Calculated properties

MgZn7O8 (Pm); PBE; shortest O–X distance (X in the first shell): 1.980 Å; longest center-to-vertex distance in the O coordination polyhedron: 2.017 Å
Ca6BiPbN2 (Fm-3m); r2SCAN+SOC; density of states within about 0.2 eV of the Fermi energy: 0.411 states/eV per atom
Ag5CuSn2 (Pmm2), uniaxial [100] strain of +1.5%; PBE+D3(BJ); density of states within about 0.2 eV of the Fermi energy: 0.287 states/eV per atom
B1 sodium iodide, under biaxial strain of +1.2% in the (001) plane; LDA; strain energy Es: 1.379 meV atom⁻¹; average in-plane stress (tensile positive): 0.574 GPa
CuO (cupric oxide) (P4_2/mmc), +3% biaxial strain parallel to (001), zero out-of-plane strain; PBE (remark: doubtful); average in-plane stress (tensile positive): 7.105 GPa
Co2GaAl (P4/mmm); LAK; mean atomic volume: 11.7 Å^3/atom
In3Al2BN6 (P31m), uniaxial [0001] strain of -0.5%; PET-MAD-S 1.6 (machine-learned potential); mean atomic volume: 12.0 Å^3/atom
B2PSb (P3m1); HSE06@PBE; computed lowest direct band-gap energy E_dir: 1.789 eV
In4GaNAs4 (I4mm); r2SCAN (remark: doubtful); density of states within about 0.2 eV of the Fermi energy: 0.395 states/eV per atom
HfVSSe3 (P3m1); vdW-DF2; magnetic moment: 0.18 Bohr magnetons per atom
PtSSe, sheet; PBE (remark: doubtful); ionization energy: 6.33 eV
AuInCr4Te8 (F-43m); r2SCAN; magnetic moment: 0.85 Bohr magnetons per atom
WSSe, sheet; HSEsol (remark: doubtful); ionization energy: 5.53 eV
YHfCu2Si4 (P4mm); optB88-vdW; computed bandgap energy: 0.00 eV
V3Co (Pm-3n), under biaxial strain of +1.6% in the (001) plane; PBE (remark: doubtful); density of states within about 0.2 eV of the Fermi energy: 0.792 states/eV per atom
Al3PAs2 (P3m1); revPBE; mean atomic volume: 23.1 Å^3/atom
Cr3WMo2N6 (Cm), uniaxial [010] strain of -1%; PBEsol; density of states within about 0.4 eV of the Fermi energy: 0.642 states/eV per atom; strain energy Es: 1.536 meV atom⁻¹; uniaxial stress (tension positive): -5.394 GPa
Sc3AlO6 (Cm); PBEsol; ρ: 3.565 g cm⁻³; average nearest-neighbor distance: 1.905 Å; cell length a: 12.85 Å; unit cell dimension b: 3.183 Å; unit-cell parameter c: 6.023 Å; angle β between the conventional lattice vectors a and c: 102.9 °
CaMgCl4 (P4/mmm); PBE; heat of formation: -2.12 eV atom⁻¹
PbO (lead(II) oxide), sheet, uniaxially strained in-plane by +2.4%, normal to a shortest lattice vector; r2SCAN (remark: doubtful); CBM effective mass: 0.43 m_0
PtPd3Ni2Si3 (Amm2), uniaxial [100] strain of +2%; LDA; density of states within about 0.2 eV of the Fermi energy: 0.220 states/eV per atom; strain energy Es: 1.754 meV atom⁻¹; uniaxial stress (tension positive): 2.123 GPa
Rb2Sn2Cl3I3 (Pmmm), 1 GPa; PBE; cell length a: 5.444 Å; unit cell dimension b: 5.941 Å; unit-cell parameter c: 12.43 Å; ρ: 3.698 g cm⁻³; average nearest-neighbor distance: 3.082 Å; shortest Rb–X distance (X in the first shell): 3.911 Å
MgCdSSe (P3m1), uniaxial ε_[11-20] = +3.6%, ε⊥ = 0; PET-OMAD-S (machine-learned potential); strain energy Es: 7.326 meV atom⁻¹; uniaxial stress (tension positive): 2.529 GPa
Sr2ZrSnO6 (I4/m); PBE; heat of formation: -2.75 eV atom⁻¹
Sn (tin) (Pm-3m); LDA; mean atomic volume: 27.0 Å^3/atom; vs experiment: Sn (I41/amd): volume = 27.05 Å³/atom (diffraction)
PbAlGeH (P3m1), +3% uniaxial strain along [0001]; LDA (VWN); computed bandgap energy: 0.00 eV
In2AlP3 (P-3m1); PET-OMAD-S (machine-learned potential); mean atomic volume: 18.8 Å^3/atom
AuBiSe2 (P3m1), 2 GPa; PBEsol; relative volume change: -6.083 %
Ca2PbSnO6 (I4/m), 6 GPa; PBE; CBM effective mass: 0.26 m_0
HfVN2 (Imm2), on the lattice of NbVN2; PBEsol; average nearest-neighbor distance: 2.089 Å; average distance from the Hf site to its 6 nearest neighbors: 2.152 Å
rock-salt AgCl (Fm-3m), +2.4% biaxial strain in the (111) plane, other dimensions held; r2SCAN (remark: without LO-TO splitting); highest Γ-point phonon frequency: 106 cm⁻¹; vs experiment: unstrained AgCl (Fm-3m): highest zone-centre phonon = 119 cm⁻¹ (25 K, far-infrared reflection)
InGaAlAs3 (Imm2), under biaxial strain of -1.5% in the (100) plane; PBE+rVV10L; computed bandgap energy: 0.30 eV